Simulation summary

Task: estimate the PET-OMAD-S (machine-learned potential) result for V3Mo4 (#139) (-0.75% biaxial strain in the (110) plane).
Answer: cell volume per atom 14.1 Å³ per atom

Q: What does r²SCAN give for ZrPd2CoSi4 (Pm)?
A: The a is 5.707 Å, the b-axis length is 3.672 Å, the cell parameter along the c axis is 5.813 Å, the ρ_calc is 6.618 g/cm3, the average nearest-neighbour interatomic distance is 2.359 Å and the β (conventional cell) is 101.7 °.

Q: What does LDA give for silver indium ditelluride (#4)?
A: The cell volume per atom is 32.8 Å³ per atom.
Experiment gives AgInTe2 (I-42d) a volume of 33.02 Å³/atom (diffraction).

Q: What does r2SCAN+D3(BJ) give for Lu2Br5 (#11) (+3% uniaxial strain along [010])?
A: The E_strain is 4.916 meV atom⁻¹ and the longitudinal stress in uniaxial tension (+) or compression (−) is 1.779 GPa.

Q: What does HSE06 give for Pb4SnSe2Te3 (#166) (+0.75% biaxial strain in the (0001) plane)?
A: The strain along the (0001) plane normal is -0.764 %.

Task: estimate the HSE06 result for B2 IrAl (Pm-3m) (+0.75% uniaxial strain along [001]) (remark: doubtful: the average over energy may be far from the value at the Fermi level itself, and can even change the other way).
Answer: density of states within about 0.2 eV of the Fermi energy 0.155 states/eV per atom

Task: estimate the PET-MAD-S 1.6 (machine-learned potential) result for Cu2TiN2 (#164).
Answer: C44 74.00 GPa, VRH Poisson's ratio 0.286, isotropic aggregate VP 6.835 km/s, polycrystalline transverse sound velocity 3.741 km/s and θD^el 574.9 K

Q: What does HSE06 give for AgAuB2S4 (#82)?
A: The calculated lowest direct bandgap is 2.989 eV and the harmonic mean of the directional hole effective masses is 0.784 m₀.

Task: estimate the PBEsol result for Mn2HgC (#166) (spins parallel).
Answer: cell volume per atom 12.2 Å³ per atom

Task: estimate the MS2 result for ZnAl4As4S (#160) (remark: doubtful: it includes the strain energy of another functional's geometry).
Answer: E_f -0.63 eV per atom

Task: estimate the r²SCAN result for α-Sr2VO4 (#139) (-1.5% biaxial strain in the (100) plane).
Answer: cell parameter along the c axis 12.55 Å, ρ_calc 5.342 g/cm3, average nearest-neighbour interatomic distance 2.076 Å, shortest Sr–neighbor distance in the first coordination shell 2.450 Å, longest center-to-vertex distance in the Sr coordination polyhedron 2.686 Å and strain along the (100) plane normal 1.157 %
In the lab, unstrained Sr2VO4 (tetragonal, I4/mmm) shows a = 3.834, c = 12.57 Å (polycrystal, powder X-ray diffraction).

Task: estimate the PBEsol result for PdSn (#62).
Answer: reflectance at 589 nm 60.69 %, n(589 nm) 3.135, optical extinction coefficient at a wavelength of 589 nm 3.848 and optical extinction coefficient at a wavelength of 193 nm 1.978

Q: What does PBE0 give for γ-magnesium dihydride (-1.6% uniaxial strain along [010])?
A: The calculated band gap is 5.38 eV.

Q: What does r²SCAN give for Ga2Al4N3As3 (#8)?
A: The mean distance d_avg of the 4 nearest atoms from the N site is 2.043 Å.

Q: What does PET-OMAD-S (machine-learned potential) give for LiVNO (#59)?
A: The lowest optical phonon frequency at Γ (imaginary shown as negative) is 188.0 1/cm.

Task: estimate the HSE06 result for LiNbCoAl (#216) (-0.8% uniaxial strain along [110]).
Answer: optical absorption threshold at 10 per micron 1.767 eV, reflectance at 589 nm 55.66 %, n(589 nm) 6.454, optical extinction coefficient at a wavelength of 589 nm 1.630, n(193 nm) 1.679 and optical extinction coefficient at a wavelength of 193 nm 2.083

Task: estimate the r²SCAN result for Al3BAs4 (#8).
Answer: ρ_calc 3.970 g/cm3, average nearest-neighbour interatomic distance 2.276 Å, b-axis length 3.844 Å, cell parameter along the c axis 6.738 Å, β (conventional cell) 99.50 ° and mean distance d_avg of the 4 nearest atoms from the Al site 2.438 Å

Q: What does r²SCAN give for La2NiPtO6 (#12) (spins up-up-down)?
A: The maximum atom-resolved spin moment is 1.578 μB and the energy measured from the state obtained with initially parallel spins is -5.502 meV per Ni atom.

Q: What does HSE06 give for Au3Cu (#11) (remark: doubtful: it includes the strain energy of another functional's geometry)?
A: The energy relative to the Pmmn phase is -5.92 meV atom⁻¹.

Task: estimate the r2SCAN+D3(BJ) result for HfVTi3S10 (#156) (remark: doubtful: the average over energy may be far from the value at the Fermi level itself, and can even change the other way).
Answer: density of states within about 0.4 eV of the Fermi energy 0.216 states/eV per atom

Task: estimate the HSE06 result for LiAgScAlS4 (I-4) (on the lattice of LiAgAlGaS4).
Answer: calculated lowest direct bandgap 3.752 eV, GH 13.56 GPa, isotropic Young's modulus in the Voigt–Reuss–Hill (VRH) scheme 37.95 GPa, C11 78.89 GPa, C12 59.56 GPa and C13 57.72 GPa

Q: What does PBEsol give for Na2AuCoO4 (#6) (at 2 GPa)?
A: The cell volume per atom is 13.2 Å³ per atom.

Task: estimate the rSCAN result for Rh3Zn2Bi (#164).
Answer: density of states within about 0.2 eV of the Fermi energy 0.495 states/eV per atom

Task: estimate the r²SCAN result for ZnAl4As4Se (R3m).
Answer: cell volume per atom 22.9 Å³ per atom